Computed values

With r2SCAN+rVV10, we obtain for HgTe (mercury telluride) (space group F-43m) an E_form of -0.16 eV/atom. In the lab, it shows a formation enthalpy of -33.9 kJ/mol (298 K).
Calculations on Rb2GeS3 (space group C2/m) with rev-vdW-DF2 yield an E_form of -1.01 eV/atom.
With r2SCAN+rVV10, we obtain for Nb3RhH (space group P42/mmc) an E_form of -0.26 eV/atom.
Calculations on Li2TeO3 (lithium tellurite) (space group Cmc2_1) with r2SCAN+rVV10 yield an E_form of -1.73 eV/atom.
With r2SCAN+rVV10, we obtain for Ba3SrTa2O9 (space group P-3m1) an E_form of -3.34 eV/atom.
Calculations on Na4TiS4 (space group I-42m) with DFT-HSE06 yield an E_form of -1.33 eV/atom.
With DFT-r2SCAN, we obtain for BiAuO3 (space group Pnma) an E_form of -0.67 eV/atom.
With DFT-r2SCAN, we obtain for AlTiO3I (space group R-3) an E_form of -2.70 eV/atom.
With DFT-r2SCAN, we obtain for Cs2AgScF6 (space group Fm-3m) an E_form of -3.21 eV/atom.
Calculations on LiCa3N (space group P6_3/mmc) with r2SCAN+rVV10 yield an E_form of -0.53 eV/atom.
Calculations on HfTiNi (space group Fmmm) with DFT-r2SCAN yield an E_form of -0.26 eV/atom.
Calculations on LaTiTaO6 (space group Pna21) with DFT-r2SCAN yield an E_form of -3.48 eV/atom.
Calculations on Ca2PbI6 (space group P-31m) with r2SCAN+rVV10 yield an E_form of -1.44 eV/atom.
With DFT-r2SCAN, we obtain for HfRh6Si4 (space group P-6m2) an E_form of -0.94 eV/atom.
Calculations on InBi (indium bismuthide) (space group P4/nmm) with vdW-DF3-opt2 yield an E_form of 0.00 eV/atom.
With r2SCAN+D4, we obtain for BiTeI (bismuth telluroiodide) (space group P3m1) an E_form of -0.42 eV/atom. In the lab, it shows a formation enthalpy of -82.58 kJ/mol, or -0.2853 eV/atom (298 K, EMF data of Aliev and Babanly 2008).